Simulation summary

## CuIn2Al3O8 (Cm), biaxially strained by +0.8% in the (001) plane
LDA results
calculated E_gap: 0.00 eV

## Ru7Co (Im-3m)
PBE results
E_f: 0.57 eV per atom

## Pb2MgF6 (I4/mmm)
SevenNet-0 (machine-learned potential) results
cell volume per atom: 14.2 Å3/atom

## Sc2In2AlN5 (R3m)
PBEsol results
me*: 0.40 m_e

## Pb2HfTiO6 (P4/mmm)
r²SCAN+rVV10 results
remark: doubtful
me*: 0.78 m_e

## Bi3Sb3SeS2Te6, ultrathin sheet, biaxially strained in plane by -1.6%
HSE06@PBE results
calculated E_gap: 1.31 eV

## β-quartz silicon dioxide, (10-10) biaxial strain, ε∥ = +1.5%, ε⊥ = 0
PBEsol results
mean nearest-neighbor separation: 1.628 Å
shortest O–neighbor distance in the first coordination shell: 1.627 Å
maximum first-shell bond length around oxygen: 1.630 Å

## Au4InAg (R3), biaxially strained by +2% in the (0001) plane
SevenNet-l3i5 (machine-learned potential) results
energy difference ΔE with respect to the unstrained lattice: 2.101 meV per atom
average in-plane normal stress (+ tensile, − compressive): 0.929 GPa

## Cd2Mg2S3Te (Pmmm)
LDA results
DOS within ~0.2 eV of EF: 0.089 states/eV per atom

## ZrRuGe2Si2 (C2), uniaxial strain ε = -3% along [010]
MACE-MPA-0 (machine-learned potential) results
energy difference ΔE with respect to the unstrained lattice: 6.162 meV per atom
σ (uniaxial, tension positive): -4.423 GPa

## Li2VNbO6 (Amm2), on the lattice of Li2TaNbO6
PBE results
remark: doubtful
orientationally averaged effective hole mass (harmonic average): 3.457 m_e

## Heusler TaRu2Al (Fm-3m)
PBEsol results
DOS within ~0.2 eV of EF: 0.035 states/eV per atom
modulus of rigidity (Hill average): 142.2 GPa
polycrystalline Young's modulus (Hill): 361.2 GPa
elastic stiffness c11: 460.7 GPa
elastic stiffness c12: 162.2 GPa
elastic stiffness c44: 137.7 GPa

## rock-salt TiC (Fm-3m), +3% biaxial strain in the (111) plane, other dimensions held
MEAM (force field) results
lowest optical phonon frequency at Γ (imaginary shown as negative): 686.5 1/cm

## zinc metasilicate (R32)
MACE-MPA-0 (machine-learned potential) results
bulk modulus B0: 205 GPa
experiment: ZnSiO3 (ilmenite): bulk modulus 216 GPa (K' assumed 4, static compression XRD)

## Ge2HfTiO6 (I4mm)
r²SCAN results
lowest optical phonon frequency at Γ (imaginary shown as negative): -218.2 1/cm

## Sr2CdReO6 (Fm-3m)
PBE results
cell volume per atom: 14.4 Å3/atom

## tellurium(IV) oxide (P43212), biaxially strained by -1.6% in the (001) plane
PBEsol results
calculated Eg^dir: 2.861 eV
experiment: unstrained TeO2 (alpha-TeO2 (paratellurite), P41212): smallest direct gap 3.79 eV (powder, diffuse reflectance spectroscopy)

## In2SeS (R3m), biaxially strained by +0.75% in the (0001) plane
PBE+D3(BJ) results
lowest optical phonon frequency at Γ (imaginary shown as negative): 41.55 1/cm

## CsCl-type rhodium aluminide, 12 GPa
PBEsol results
DOS within ~0.2 eV of EF: 0.242 states/eV per atom
average Fermi velocity: 6.097 10⁵ m/s

## BaPt5 (P6/mmm), biaxially strained by -0.75% in the (0001) plane
r²SCAN results
DOS within ~0.2 eV of EF: 0.567 states/eV per atom
energy difference ΔE with respect to the unstrained lattice: 1.720 meV per atom
average in-plane normal stress (+ tensile, − compressive): -1.725 GPa

## AlVC2 (P3m1)
PBEsol results
cell volume per atom: 10.4 Å3/atom

## HgZnSeTe (R3m)
PBE+D3(BJ) results
cell volume per atom: 28.6 Å3/atom

## La2TiFeO6 (R-3), biaxially strained by -2% in the (0001) plane
PBEsol results
DOS within ~0.2 eV of EF: 0.339 states/eV per atom
spin polarisation near the Fermi level: -100 %
largest atomic spin magnetic moment: 3.540 μB
energy difference ΔE with respect to the unstrained lattice: 8.986 meV per atom
average in-plane normal stress (+ tensile, − compressive): -5.941 GPa

## CdZn3O4 (Amm2)
PBE results
remark: without LO-TO splitting
maximum zone-center phonon frequency (no LO-TO splitting): 547 1/cm

## Sn2Si3Ge5 (I-4m2)
HSE06 results
calculated E_gap: 0.74 eV

## ZrSnSSe3, ultrathin sheet, uniaxially strained by +1.2% along a shortest lattice vector
vdW-DF-C09 results
E_vac − EF: 6.00 eV

## Mo8CoSi2Sb4 (I-42m)
PBE results
net spin moment: 0.00 μ_B/atom

## Cs2PtAuO6 (Fm-3m), 10 GPa
PBE results
DOS within ~0.2 eV of EF: 1.026 states/eV per atom

## Ba5FeAl8 (C2/m)
PBE results
lattice parameter along the a axis: 10.42 Å
unit-cell parameter b: 6.050 Å
c: 12.68 Å
β angle of the conventional unit cell: 105.8 deg

## InGa4AlP6 (Cm)
PBE results
cell volume per atom: 22.1 Å3/atom

## Mg2CdZn3O6 (Cm)
rSCAN results
remark: doubtful
orientationally averaged effective hole mass (harmonic average): 0.930 m_e

## Si2GeO6 (C222), uniaxial strain ε = -1% along [100]
PET-OMat-S (machine-learned potential) results
energy difference ΔE with respect to the unstrained lattice: 0.535 meV per atom
σ (uniaxial, tension positive): -1.156 GPa